YAg2Si2 (I4/mmm), neutral N interstitial, 25-atom cell, from the pure elements by optB88-vdW (remark: doubtful: it includes the strain energy of another functional's geometry) => E_form 0.35 eV
orthorhombic Cu2 Ni1 Pd3 Sn2 (No. 47) by optB86b-vdW (remark: doubtful: it includes the strain energy of another functional's geometry) => formation enthalpy -0.28 eV atom⁻¹
ilmenite-type zinc metastannate, (0001) surface plane, 9.4 Å thick by HSE06@PBE => theoretical lowest direct bandgap 3.860 eV [expt.: bulk ZnSnO3 (R-3): band gap = 3.7 eV (powder, optical absorption)]
Co3Ni2 (R-3m), (11-20) surface, 3.7 Å film by DFT-PBEsol => magnetization M 1.36 μB/atom
CdSn3Te4 (P4/mmm), (110) surface, 9.3 Å film by DFT-PBEsol => γ_surf 0.27 J/m²
V3Al (Pm-3n), As substituting for Al, 12.5% As by DFT-PBEsol => a-axis length 4.743 angstrom, mean dopant–neighbour distance over the 12 closest atoms 2.612 angstrom, atomic volume change ΔΩ/Ω0 -0.529 %
NiAs-type titanium monosulfide, substitutional Cu on the Ti site (CuTi), 1 out of 18 by DFT-HSE06 => electronic DOS in a window of about ±0.4 eV centered on the Fermi energy 0.473 states/eV per atom
rhombohedral S2 Sb2 Te1 (No. 166), sheet, layer count 1 by HSE06+D3 => average nearest-neighbor distance ⟨dNN⟩ 2.756 angstrom, thickness between the outermost atoms 6.870 angstrom, a-axis length 3.994 angstrom
monoclinic S2 Te2 Y3 (No. 12), (001) surface plane, 7.2 Å thick by DFT-r2SCAN => electronic DOS in a window of about ±0.2 eV centered on the Fermi energy 0.353 states/eV per atom
orthorhombic La3 Mn2 N5 (No. 71), (100) surface plane, 5.4 Å thick by HISS (remark: not the ground state) => magnetization M 0.48 μB/atom
trigonal N1 Ta1 W1 (No. 156), (11-20) surface plane, 4.6 Å thick by DFT-r2SCAN => theoretical energy gap 0.00 eV
orthorhombic As1 Ga3 In2 Sb4 (No. 44), (010) surface plane, 4.4 Å thick by DFT-r2SCAN => γ_surf 0.44 J/m²
monoclinic Cu2 Hg1 Se1 Si1 Te3 (No. 8), (010) surface plane, 12.8 Å thick by DFT-PBEsol (remark: doubtful: the cells may differ in a second way, such as a distortion that only some of them made, so their differences needn't come from the stated change) => VBM depth below vacuum 5.12 eV
Heusler MnPd2In, (110) surface plane, 8.9 Å thick by DFT-PBEsol => magnetization M 1.10 μB/atom
Ta2VRh (P42/mmc), W substituting for Ta, 1 in 16 by DFT-HSE06 => substitution energy E_sub 0.56 eV
AgBSe2, (110) film, about 8 Å thick (on the ordered crystal's own axes), with S for the outermost Se by sX-LDA => VBM depth below vacuum 6.22 eV
cubic Al2 C1 Ti6 (No. 225), (111) surface plane, 14.1 Å thick by SevenNet-0 (machine-learned potential) => γ_surf 1.61 J/m²
tetragonal Co2 Pt1 Ti1 (No. 123), substitutional Au on the Pt site (AuPt), 12.5% Au-doped by DFT-r2SCAN => electronic DOS in a window of about ±0.4 eV centered on the Fermi energy 0.513 states/eV per atom, near-EF spin polarization -80.29 %, total spin magnetic moment of the cell 13.62 μ_B, largest single-site spin moment (m_max) 1.379 μ_B
Ta3W2Ru (P4/mmm), (101) surface, 12.1 Å film by DFT-r2SCAN => γ_surf 3.42 J/m²
α-magnesium nitride, substitutional Ge on the N site (GeN) (site 2 of 2), 1 out of 16 by r2SCAN+rVV10 => substitution energy E_sub 5.52 eV
orthorhombic Pd2 W1 (No. 71), (100) surface plane, 5.5 Å thick by rMS-RPBEl (remark: doubtful: it includes the strain energy of another functional's geometry) => γ_surf 2.23 J/m²
Nb15In (Pm-3m), neutral Nb vacancy (site 2 of 4), 32-atom cell, Nb-rich by r2SCAN+D3(BJ)-ATM => E_form 2.70 eV
α-copper(I) tetrabromoaluminate, (101) surface plane, 10.0 Å thick by HSE12 => VBM depth below vacuum 7.32 eV
Al3 Zn1, (110) film, approximately 8 Å thick, {100} in cubic notation by DFT (LDA) => electronic DOS in a window of about ±0.2 eV centered on the Fermi energy 0.445 states/eV per atom
trigonal Mn2 O6 Pb1 (No. 162) by DFT (LDA) (remark: not the ground state; doubtful: it includes the strain energy of another functional's geometry) => formation enthalpy -1.75 eV atom⁻¹
rhombohedral Cl6 La1 Rb3 (No. 148), substitutional Hf on the La site (HfLa), 1 out of 4 by PET-OMat-S (machine-learned potential) => substitution energy E_sub 2.52 eV
MgMnPd6 (I4mm) by DFT-PBEsol => volume 14.6 Å³ per atom
triclinic Au4 In4 Sb1 Sn3 (No. 1), neutral In vacancy (VIn) (next to 4 Au, 3 In and 3 Sn), relative to the pure elements, supercell of 36 atoms by DFT-r2SCAN => E_form 0.48 eV
monoclinic C5 Hf1 Nb2 Ta2 (No. 12) by DFT-HSE06 => theoretical energy gap 0.00 eV
triclinic As2 Cu1 Mn2 O8 (No. 2), neutral interstitial H (H_i), relative to the pure elements, supercell of 26 atoms by vdW-DF2 (remark: doubtful: it includes the strain energy of another functional's geometry) => E_form 0.34 eV
monoclinic Ag2 Au3 Zn2 (No. 12), substitutional Cu on the Zn site (CuZn), 1 out of 8 by PET-MAD-S 1.6 (machine-learned potential) => substitution energy E_sub 0.42 eV
rhombohedral Au1 Ba1 Mg1 Zn1 (No. 160), neutral Mg-on-Au antisite (MgAu), relative to the pure elements, supercell of 32 atoms by DFT-r2SCAN => E_form 1.79 eV